DFT results

Calculations on HfZrO4 [I-4m2] with TASK yield a computed smallest valence-to-conduction band gap at the same k-point of 5.540 eV.

Calculations on AlIn₂P₂As [I-4m2, no. 119] ((001) biaxial strain, ε = +0.8%) with r²SCAN yield a computed smallest valence-to-conduction band gap at the same k-point of 1.351 eV.

With HSE12s, we obtain for GeS2 [Fdd2] a computed smallest valence-to-conduction band gap at the same k-point of 3.743 eV.

In experiments on TaNO (C2/m), the smallest direct gap is 2.59 eV (powder, optical). With HSE, we obtain for delta-TaNO a computed smallest valence-to-conduction band gap at the same k-point of 3.027 eV.

With LAK, we obtain for SrBa₂Br₆ [P-62m, no. 189] a computed smallest valence-to-conduction band gap at the same k-point of 4.251 eV.

Calculations on Pb₂MgSSe₂ [P3m1, no. 156] with B3LYP (remark: doubtful: this method may have relaxed the cell to another structure than the given one) yield a computed smallest valence-to-conduction band gap at the same k-point of 1.970 eV.

In experiments on HfO2 (monoclinic, P21/c), the smallest direct gap is 5.61 eV (powder, 300 K, diffuse reflectance). With HSEsol, we obtain for o-hafnia [Pca2₁, no. 29] a computed smallest valence-to-conduction band gap at the same k-point of 6.139 eV.

Calculations on Cd₂RbCsP₂ [P4mm, no. 99] with HSE yield a computed smallest valence-to-conduction band gap at the same k-point of 1.237 eV.

With HISS+SOC, we obtain for Y₂Sr₃O₆ [I4/mmm, no. 139] a computed smallest valence-to-conduction band gap at the same k-point of 5.140 eV.

In the lab, KGaSnS4 (cubic, Pa-3) shows a band gap of 2.1 eV. With HSE, we obtain for KGaSnS4 [I-4] a computed smallest valence-to-conduction band gap at the same k-point of 3.564 eV.

Measurements on SiC (3C, F-43m) find a smallest direct gap of 5.8 eV (X5v-X1c critical point transition, assigned with band calculation, reflectivity). Calculations on 21R-SiC [R3m] with r2SCAN+rVV10 yield a computed smallest valence-to-conduction band gap at the same k-point of 3.341 eV.

With OFR2, we obtain for LiAlO₂ (lithium aluminum oxide) [I-42d, no. 122] a computed smallest valence-to-conduction band gap at the same k-point of 5.403 eV.